Calculations on Ag3SiTe4 (Pmn2_1) with r2SCAN+SOC yield a density of states within about 0.4 eV of the Fermi level of 0.480 states/eV per atom. Calculations on a 2D form of BiSb2GaTe6 (Cm) (2L) with r2SCAN+D3(BJ) yield an ionization energy of 5.0 eV. With DFT-HSE06, we obtain for a 2D form of InCrS3 an electron affinity of 4.6 eV. With HSE06+D3, we obtain for a 2D form of ScBiSb2Se6 (Cm) (2L) (remark: doubtful) an ionization energy of 5.2 eV. Calculations on Li3In2 (R-3m) with PET-OMat-S (machine-learned potential) yield an energy of formation of -0.3 eV/atom. In experiments on it, the formation enthalpy is -130.5 kJ/mol (298 K, solution calorimetry in liquid tin). With DFT-HSE06, we obtain for the (10-10) surface of CoSn (P6_3/mmc) (10.0-Å-thick slab) a work function of 4.2 eV. With DFT-PBEsol, we obtain for CaFe4Al8 (I4/mmm) (remark: doubtful: it relaxed to a cell whose proportions differ from the given one's by over 8%) a density of states within about 0.4 eV of the Fermi level of 0.616 states/eV per atom, a spin polarisation near the Fermi level of -24.75 % and a largest spin moment on one atom of 1.433 μB. In experiments on it, the ordered moment is 0.714 μB (for Fe, 4 K, neutron powder diffraction). With DFT-HSE06, we obtain for a neutral vacant arsenic site (Va_As) (site 4 of 8) in In3Ga3Al2As8 (R3m) (64 atoms per supercell) a computed widest gap near the Fermi level of 0.310 eV and a computed gap between filled and empty levels of 0.000 eV. Calculations on a neutral ruthenium-on-lanthanum antisite defect (Ru_La) in La2Ru3Co (R-3m) (24-atom cell, μ_i = μ_i(pure element)) with PET-OMat-S (machine-learned potential) yield a defect formation energy of 2.5 eV. With PBEsol+DMFT, we obtain for Nb3Cr5N4 (P4mm) a largest lasting moment of a d shell in the paramagnet of 2.459 μB and a largest instantaneous moment of a d shell of 2.920 μB. With r2SCAN+D4, we obtain for the (111) surface of fluorite PaO2 (12.5-Å-thick slab) a density of states within about 0.2 eV of the Fermi level of 0.885 states/eV per atom. With DFT-r2SCAN, we obtain for SrMn2Sb2 (P-3m1) a largest spin moment on one atom of 4.380 μB. Calculations on the (010) surface of WVO4 (Pbcn) (16.6 Å film) with DFT-PBEsol (remark: not the ground state) yield a work function of 5.0 eV. With DFT-r2SCAN, we obtain for the (001) surface of Pd3Ag2Sn (P2/m) (6.9 Å film) a mean distance to the nearest neighbour of 2.761 Å, a distance between the film's outermost nuclei of 4.680 Å and a shortest distance between two atoms of 2.733 Å. Calculations on Zn substituting for Pt (next to 4 Ag and 8 Pt) in ZrPt6Ag (P4/mmm) (16.7% Zn) with BEEF-vdW yield a density of states within about 0.4 eV of the Fermi level of 0.435 states/eV per atom. Calculations on the (110) surface of Mg2Cr2O7 (C2/m) (14.8-Å-thick slab) with DFT-HSE06 (remark: doubtful: it includes the strain energy of another functional's geometry) yield a surface energy of 0.2 J/m2.